DFT results

Q: What does DFT (LDA) give for a two-dimensional structure of α-GeSe in Pnma, No. 62 (3 layers)?
A: The ionization energy is 4.47 eV.
In the lab, GeSe (orthorhombic (GeS-type, Pnma)) shows an ionisation energy of 5.47 eV (photoemission).

Task: estimate the DFT (LDA) result for a sheet of SnPS3 in R-3 (1 layer).
Answer: ionization energy 5.80 eV

Q: What does revPBE+D3(BJ) give for a (1 1 1)-oriented surface of fluorite CdF2 in Fm-3m, No. 225 (12.7 Å film)?
A: The ionization energy is 8.14 eV.
When CdF2 (Fm-3m) is measured, the ionisation energy is 11.7 eV (photoemission threshold, Ar-sputtered and annealed surface, UPS).

Task: estimate the DFT-PBEsol result for a (1 0 0)-oriented surface of low cristobalite (SiO2) (10.1 Å film).
Answer: ionization energy 7.08 eV
Experimentally, SiO2 (amorphous) has an ionisation energy of 9.4 eV.

Task: estimate the r2SCAN+rVV10 result for the (11-20) surface of Al4P2AsSb in R3m (6.0 Å film).
Answer: ionization energy 5.35 eV

Task: estimate the DFT-PBEsol result for a (1 0 0)-oriented surface of HfThSi2O8 in I-4m2, No. 119 (10.3 Å film).
Answer: ionization energy 7.05 eV

Q: What does DFT (LDA) give for a (11-20)-oriented surface of hexagonal GaP (7.7 Å film)?
A: The ionization energy is 5.74 eV.
In experiments on GaP (F-43m), the ionisation energy is 6.01 eV.

Q: What does LAK give for a (11-20)-oriented surface of rubidium yttrium sulfide (RbYS2) in R-3m, No. 166 (8.2 Å film)?
A: The ionization energy is 4.80 eV.

Q: What does rev-vdW-DF2 give for a two-dimensional structure of GeSb2STe3 in R3m, No. 160 (1 layer) (remark: doubtful)?
A: The ionization energy is 5.16 eV.

Q: What does PBE+D3(BJ) give for a sheet of BiSb3Te6 in Cm (1 layer)?
A: The ionization energy is 5.01 eV.

Task: estimate the MS2 result for a two-dimensional structure of Bi2Te2Se in R-3m, No. 166 (2 layers).
Answer: ionization energy 5.16 eV

Task: estimate the DFT-HSE06 result for the (100) surface of BiCuSeO in P4/nmm (7.7 Å film).
Answer: ionization energy 4.66 eV

Task: estimate the DFT-PBE result for a (0 0 1)-oriented surface of anatase HfO2 (5.3 Å film).
Answer: ionization energy 5.87 eV

Task: estimate the DFT-PBEsol result for a (0 0 1)-oriented surface of magnesium zinc oxide (Mg2ZnO3) in C2/m, No. 12 (11.3 Å film).
Answer: ionization energy 5.63 eV

Q: What does r2SCAN+D3(BJ) give for a two-dimensional structure of indium gallium selenide (InGaSe2) in P-3m1, No. 164 (4 layers)?
A: The ionization energy is 5.33 eV.

Q: What does DFT-PBE give for a (0001)-oriented surface of A-type Sc2O3 (5.6 Å film)?
A: The ionization energy is 7.04 eV.

Q: What does DFT (LDA) give for a two-dimensional structure of SnPtS2Se2 in P2/m, No. 10 (2 layers)?
A: The ionization energy is 6.06 eV.

Task: estimate the DFT-PBE result for a two-dimensional structure of HfSSe in P3m1, No. 156 (5 layers).
Answer: ionization energy 5.70 eV

Task: estimate the DFT-HSE06 result for a (11-20)-oriented surface of CuPt-ordered In2PAs (8.4 Å film).
Answer: ionization energy 5.44 eV

Task: estimate the PBEsol+D3(BJ) result for a two-dimensional structure of cadmium zinc chloride (CdZnCl4) in C2/m, No. 12 (1 layer).
Answer: ionization energy 7.68 eV

Q: What does r2SCAN+D3(BJ) give for a two-dimensional structure of Sn2SSe3 in Pc, No. 7 (2 layers) (remark: doubtful)?
A: The ionization energy is 6.33 eV.

Q: What does DFT-r2SCAN give for the (010) surface of SnGeTe2 in Cm (4.3 Å film)?
A: The ionization energy is 4.48 eV.

Task: estimate the DFT-PBEsol result for the (110) surface of zinc-blende GaN in F-43m (7.9 Å film).
Answer: ionization energy 5.79 eV
Experimentally, GaN (P63mc) has an ionisation energy of 7.5 eV (p-type; sum of electron affinity and band gap).

Task: estimate the DFT-PBEsol result for a (11-20)-oriented surface of Sn2GeSi in R3m, No. 160 (4.3 Å film, hydrogen-capped).
Answer: ionization energy 4.91 eV

Task: estimate the PBE+D3(BJ) result for a sheet of InGaSeTe in P3m1 (1 layer) (remark: doubtful).
Answer: ionization energy 5.43 eV

Task: estimate the AM05 result for a (1 0 0)-oriented surface of magnesium lead oxide (MgPbO2) in P4/nmm, No. 129 (8.0 Å film).
Answer: ionization energy 4.83 eV

Task: estimate the DFT-PBE result for the (11-20) surface of GeSiCSn in R3m (3.8 Å film).
Answer: ionization energy 4.86 eV

Q: What does HSE06@PBE give for a (11-20)-oriented surface of lithium tantalum niobium oxide (Li2TaNbO6) in R-3, No. 148 (10.3 Å film)?
A: The ionization energy is 8.19 eV.

Task: estimate the HSEsol result for the (10-10) surface of Mg3Zn2CdO6 in P31m (14.9 Å film).
Answer: ionization energy 6.86 eV

Task: estimate the DFT-HSE06 result for a (110) thin film of cesium platinum bromide (Cs2PtBr6) (about 8 Å thick, with H for the outermost Br).
Answer: ionization energy 6.31 eV

Q: What does DFT-PBEsol give for a (1 1 0)-oriented surface of silver gallium telluride (AgGaTe2) in I-42d, No. 122 (4.5 Å film)?
A: The ionization energy is 5.60 eV.

Task: estimate the PBEsol+D3(BJ) result for the (100) surface of HgZnF4 in Cmmm (7.0 Å film).
Answer: ionization energy 8.23 eV